DFT results

compound	symmetry	system	functional	volume [Å³ per atom]	lab value
Fe3Pd	Cmmm	at 3 GPa	DFT (PBE)	13	Fe3Pd (Pm-3m) at ambient pressure: volume = 13.91 Å³/atom (diffraction)
rock-salt indium nitride	Fm-3m	-	PET-OMAD-S (machine-learned potential)	13	InN (P63mc): volume = 15.39 Å³/atom (diffraction)